Calculated properties

formula, space group, case, theory, remark, result, expt.
SnHfN2, "Ima2, #46", -, PET-OMAD-S (machine-learned potential), without LO-TO splitting, highest zone-center phonon 780 cm-1, -
indium antimonide-I, -, +1.6% axial strain along [111] at fixed cross-section, DFT-PBEsol, -, "energy relative to the unstrained cell 2.107 meV/atom; uniaxial stress, positive in tension 1.220 GPa", -
MoSiC2, "P3m1, #156", +1% (10-10) biaxial strain, PET-MAD-S 1.6 (machine-learned potential), without LO-TO splitting, highest zone-center phonon 761 cm-1, -
Mo2SSe3, -, "2D slab, biaxial in-plane strain ε = -1.5%", GFN1-xTB (tight binding), doubtful, hole mass (harmonic mean over directions) 1.108 m_e, -
Cd2Zn4S3Te3, "Cm, #8", +3% (001) biaxial strain, r²SCAN+D3(BJ)-ATM, -, electron effective mass 0.13 m_e, -
Ta2W3Re, Cmm2, -, optB88-vdW, -, volume 16.5 Å³/atom, -
dicopper tin trisulfide, "Cc, #9", -2% (001) biaxial strain, DFT-PBEsol, -, volume 19.2 Å³/atom, "unstrained Cu2SnS3 (Cc): volume 20.06 Å³/atom (293 K, diffraction)"
Sn3Ge5Se7Te, Pm, -, rev-vdW-DF2, -, volume 25.6 Å³/atom, -